Computed values

| Compound | Symmetry | Method | Result | measured |
|---|---|---|---|---|
| LiV3O4 | C2/m | r2SCAN+U | density 5.01 g/cm³ | - |
| NbIrSi | Pnma | r2SCAN meta-GGA | volume 15 Å³/atom | volume 14.76 Å³/atom (diffraction) |